{"compound": "TaNi₄Al₃", "space_group": "P4/mmm, tetragonal", "method": "rSCAN", "density of electronic states g(E) within roughly 0.2 eV on either side of the Fermi level [states/eV per atom]": 0.624}
{"compound": "SrAg₂Si₂", "space_group": "I4/mmm, tetragonal", "method": "DFT (r2SCAN)", "mean atomic volume [Å^3/atom]": 20.2, "observed": "volume 20.11 Å³/atom (diffraction)"}
{"compound": "Ga₂GeN", "space_group": "P6₃/mmc, hexagonal", "system": "at 9 GPa", "method": "DFT (r2SCAN)", "density of electronic states g(E) within roughly 0.2 eV on either side of the Fermi level [states/eV per atom]": 0.286}
{"compound": "Ba3GeS4", "space_group": "P4/mmm", "method": "BEEF-vdW", "mean atomic volume [Å^3/atom]": 31.1}
{"compound": "gamma-Cu₉In₄", "system": "at 5 GPa", "method": "hybrid DFT (HSE06)", "calculated energy band gap [eV]": 0.00}
{"compound": "PdO₂F", "space_group": "C222₁, orthorhombic", "system": "+1.5% biaxial strain in the (010) plane", "method": "hybrid DFT (HSE06)", "density of electronic states g(E) within roughly 0.2 eV on either side of the Fermi level [states/eV per atom]": 0.346}
{"compound": "CaCdC₂O₆", "space_group": "R-3, rhombohedral", "method": "r²SCAN+D3(BJ)", "mean atomic volume [Å^3/atom]": 11.7}
{"compound": "In₃Al₂P₃As₂", "space_group": "R3m, rhombohedral", "system": "-1.2% biaxial strain in the (0001) plane", "method": "DFT (PBEsol)", "CBM effective mass [m_0]": 0.07}